Simulation summary

HSE06 run on Sr2MgF6 (P-3m1) finished: mean atomic volume = 12.7 Å³ per atom
r²SCAN run on monoclinic BiLaN2 (C2/c) finished: mean atomic volume = 18.2 Å³ per atom
r²SCAN run on monoclinic CoY2Ge2 (C2/m) finished: mean atomic volume = 19.8 Å³ per atom
PBE run on monoclinic BeCs2SiS4 (C2) finished: mean atomic volume = 30.1 Å³ per atom
r²SCAN run on CrRe2Ir2 (P63/mmc) finished: mean atomic volume = 14.2 Å³ per atom
r²SCAN+D4 run on rhombohedral sulfur dibromide (SBr2) (R-3) finished: mean atomic volume = 30.9 Å³ per atom
r²SCAN run on RbRh3Pb2 (P6/mmm) finished: mean atomic volume = 22.2 Å³ per atom
r²SCAN+rVV10 run on orthorhombic H3OMgAlF6 (Ima2) finished: mean atomic volume = 10.2 Å³ per atom
r²SCAN+rVV10 run on triclinic SrSe11O23 (P1) finished: mean atomic volume = 14.6 Å³ per atom
r²SCAN+rVV10 run on monoclinic ReNbLa2N6 (Pc) finished: mean atomic volume = 13.0 Å³ per atom
PBE run on rhombohedral Ni12NaB6 (R-3m) finished: mean atomic volume = 10.2 Å³ per atom
PBE run on tetragonal PtPdCr2 (P4/mmm) finished: mean atomic volume = 14.2 Å³ per atom
r²SCAN+U run on orthorhombic VNdO3 (Pnma) finished: mean atomic volume = 11.9 Å³ per atom [measured: VNdO3 (Pm-3m): volume = 11.77 Å³/atom (diffraction)]
r²SCAN run on hexagonal Al3Pt2RhSc3 (P-62m) finished: mean atomic volume = 17.3 Å³ per atom
r²SCAN+rVV10 run on orthorhombic lutetium oxyiodide (LuOI) (Pnma) finished: mean atomic volume = 22.5 Å³ per atom [measured: LuOI (P4/nmm): volume = 22.80 Å³/atom (293 K, diffraction)]
r²SCAN+rVV10 run on CsKAu2Cl6 (I-4m2) finished: mean atomic volume = 28.3 Å³ per atom
r²SCAN+U run on tetragonal NbTiO4 (I41md) finished: mean atomic volume = 11.4 Å³ per atom
r²SCAN run on monoclinic Mn2RbI5 (C2) finished: mean atomic volume = 44.0 Å³ per atom
PBE run on rhombohedral LuTlS2 (R-3m) finished: mean atomic volume = 25.5 Å³ per atom
r²SCAN+rVV10 run on rhombohedral OsNaF6 (R-3) finished: mean atomic volume = 13.8 Å³ per atom
r²SCAN run on tetragonal CaLiN (P42/mmc) finished: mean atomic volume = 15.3 Å³ per atom
r²SCAN+U run on monoclinic Cr2FeKO8 (C2/m) finished: mean atomic volume = 15.2 Å³ per atom
r²SCAN+rVV10 run on tetragonal ordered Ba0.5Sr0.5F2 (P4mm) finished: mean atomic volume = 16.3 Å³ per atom
r²SCAN+rVV10 run on KNi2AlO6 (C2/m) finished: mean atomic volume = 12.7 Å³ per atom
r²SCAN run on Rb3Na2Lu5O10 (P-1) finished: mean atomic volume = 15.4 Å³ per atom
r²SCAN run on HfTaRh4B4 (P1) finished: mean atomic volume = 11.5 Å³ per atom
r²SCAN run on hexagonal Pt5Y (P63mc) finished: mean atomic volume = 17.6 Å³ per atom
r²SCAN+rVV10 run on monoclinic MnSb2S4 (P21/m) finished: mean atomic volume = 22.9 Å³ per atom [measured: MnSb2S4 (Pnma): volume = 22.45 Å³/atom (diffraction)]
r²SCAN+rVV10 run on orthorhombic PdK4P2I2 (Cmcm) finished: mean atomic volume = 32.2 Å³ per atom
r²SCAN+rVV10 run on triclinic PtAc6I10 (P-1) finished: mean atomic volume = 45.6 Å³ per atom
PBE run on tetragonal Ti2H3 (P42/nnm) finished: mean atomic volume = 8.3 Å³ per atom
r²SCAN run on Li2S (Pnma) finished: mean atomic volume = 14.4 Å³ per atom [measured: Li2S (Fm-3m): volume = 15.62 Å³/atom (diffraction)]